First-principles data

When Ta<sub>3</sub>Ru<sub>2</sub>Al (space group #123) is calculated with PET-OMat-S (machine-learned potential), the elastic constant C44 is 90.72 GPa, the Poisson's ratio (Hill average) is 0.314, the longitudinal speed of sound in a polycrystal is 4.769 km/s, the transverse speed of sound in a polycrystal is 2.485 km/s and the elastic Debye temperature is 325.6 K. We ran DFT-LDA on B2 PdCu (space group Pm-3m) (remark: doubtful) and found that its density of states within about 0.2 eV of the Fermi level is 0.703 states/eV per atom. When zincblende boron phosphide (space group #216) (under 20 GPa) is calculated with DFT (PBEsol), the lattice constant a is 4.375 Å, the density is 3.315 g/cm³, the mean distance to the nearest neighbour is 1.894 Å, the shortest distance from B to its first shell of neighbours is 1.894 Å, the longest distance from B to its first shell of neighbours is 1.894 Å and the change in volume is -9.359 %. In the lab, BP (sphalerite, F-43m) at ambient pressure shows a density of 2.89 g/cm³ (300 K, pycnometry). In the lab, BP (zinc blende, F-43m) at ambient pressure shows a = 4.538 Å (single crystal, 100 K, single-crystal XRD). When Na<sub>3</sub>LiBr<sub>4</sub> (space group #221) is calculated with PW91, the hole mass (harmonic mean over directions) is 0.964 m_e. When MgZnAl<sub>4</sub>O<sub>8</sub> (space group #216) is calculated with DFT (PBEsol), the mean electronic relative permittivity is 3.272, the mean lattice thermal conductivity at 300 K is 26.43 W/(m K), the mean lattice thermal conductivity at 300 K with a single isotope of each element is 27.25 W/(m K), the long-wavelength refractive index (mean over directions) is 1.809 and the birefringence (extraordinary less ordinary index) is 0.000. We ran rev-vdW-DF2 on AlBN<sub>2</sub> (space group #8) ((001) plane strained biaxially by -0.5%) and found that its longest distance from Al to its first shell of neighbours is 1.907 Å and its strain normal to the (001) plane is 0.147 %. We ran DFT (PBE) on wurtzite cadmium sulfide and found that its shear modulus (Hill average) is 17.18 GPa, its Young's modulus (Hill average) is 46.57 GPa, its elastic constant C11 is 78.09 GPa, its elastic constant C12 is 44.78 GPa and its elastic constant C13 is 37.58 GPa. In the lab, it shows a shear modulus of 15 GPa (hexagonal, polycrystal, 293 K), a Young's modulus of 42 GPa (hexagonal, polycrystal, 293 K), a C11 of 87 GPa (hexagonal, single crystal, 298 K), a C12 of 52.08 GPa (hexagonal, single crystal, 298 K) and a C13 of 46.2 GPa (hexagonal, single crystal). When lanthanum aluminate (space group #187) is calculated with DFT (PBEsol) (remark: doubtful: the cell is unstable against strain in DFT), the elastic constant C11 is 186.0 GPa, the elastic constant C12 is 126.9 GPa, the elastic constant C13 is 41.55 GPa, the elastic constant C33 is 360.4 GPa and the elastic constant C44 is -86.82 GPa.